Calculated properties

HSE06 run on silver thallium aluminum fluoride (AgTl2AlF6) (space group Fm-3m, cubic) finished: formation energy = -2.5 eV/atom
r2SCAN+D3(BJ) run on Cd4MgHgSe5Te (space group Cm, monoclinic) finished: formation energy = -0.7 eV/atom
LDA run on niobium zirconium titanium nitride (NbZr2TiN2) (space group Amm2, orthorhombic) (remark: doubtful: it includes the strain energy of another functional's geometry) finished: formation energy = -1.6 eV/atom
r2SCAN+rVV10+SOC run on tin lead germanide (SnPbGe10) (space group Cm, monoclinic) (remark: doubtful: it includes the strain energy of another functional's geometry) finished: formation energy = 0.1 eV/atom
HSE06 run on Ti3Co2Ga3 intermetallic (space group P-62m, hexagonal) finished: formation energy = -0.4 eV/atom
r2SCAN run on scandium tin nitride (Sc6Sn2N) (space group Fm-3m, cubic) finished: formation energy = -0.9 eV/atom
MS-PBEl run on lithium gallium selenide (LiGaSe2) (space group P3m1, trigonal) finished: formation energy = -0.8 eV/atom
r2SCAN+SOC run on fluorite-type LaH2 finished: formation energy = -0.7 eV/atom; vs measured: formation enthalpy = -208 kJ/mol (roughly)
rVV10 run on 1T-MnO2 (space group P-3m1, trigonal) finished: formation energy = -1.8 eV/atom; vs measured: MnO2 (pyrolusite, P42/mnm): formation enthalpy = -520.9 kJ/mol (298 K)
MS2 run on CoPS (space group Pmn21, orthorhombic) (remark: doubtful: it includes the strain energy of another functional's geometry) finished: formation energy = -0.7 eV/atom
PET-MAD-S 1.6 (machine-learned potential) run on calcium lanthanum sulfide (CaLaS2) (space group P4/mmm, tetragonal) finished: formation energy = -2.4 eV/atom
LDA run on ruthenium boride (RuB2) (space group Pmmn, orthorhombic) (remark: doubtful: it includes the strain energy of another functional's geometry) finished: formation energy = -0.3 eV/atom
r2SCAN+SOC run on TaAu2Al intermetallic (space group P63/mmc, hexagonal) finished: formation energy = -0.1 eV/atom
PBEsol run on magnesium beryllium selenide (MgBe2Se3) (space group Cc, monoclinic) finished: formation energy = -0.9 eV/atom
r2SCAN run on Ti5Cr intermetallic (space group P4/mmm, tetragonal) finished: formation energy = 0.1 eV/atom
AM05 run on molybdenum selenide (MoSe2) (space group Pa-3, cubic) (remark: doubtful: it includes the strain energy of another functional's geometry) finished: formation energy = -0.1 eV/atom; vs measured: MoSe2 (P63/mmc): formation enthalpy = -234.4 kJ/mol, or -0.8098 eV/atom (298 K, fluorine combustion calorimetry)
PET-OMat-S (machine-learned potential) run on HgIn4P4Se (space group R3m, rhombohedral) finished: formation energy = -0.2 eV/atom
r2SCAN run on yttrium scandium aluminum nitride (YSc2AlN4) (space group Pmmm, orthorhombic) finished: formation energy = -1.8 eV/atom
LDA run on In2Ge2Ga2Te5Se (space group Amm2, orthorhombic) (remark: doubtful: it includes the strain energy of another functional's geometry) finished: formation energy = -0.2 eV/atom
HSE06 run on lead tin telluride (PbSn5Te6) (space group C2/m, monoclinic) finished: formation energy = -0.3 eV/atom
HSE06 run on Cu2CdHfSe2Te2 (space group Fmm2, orthorhombic) finished: formation energy = -0.6 eV/atom
PET-MAD-S 1.6 (machine-learned potential) run on Mo2CSi (space group Imm2) finished: formation energy = 0.0 eV/atom
MS-B86bl run on Ga3AlN2Sb2 (space group R3m, rhombohedral) (remark: doubtful: it includes the strain energy of another functional's geometry) finished: formation energy = 0.2 eV/atom
PET-MAD-S 1.6 (machine-learned potential) run on SnPtTe4 (space group Imma) finished: formation energy = -0.3 eV/atom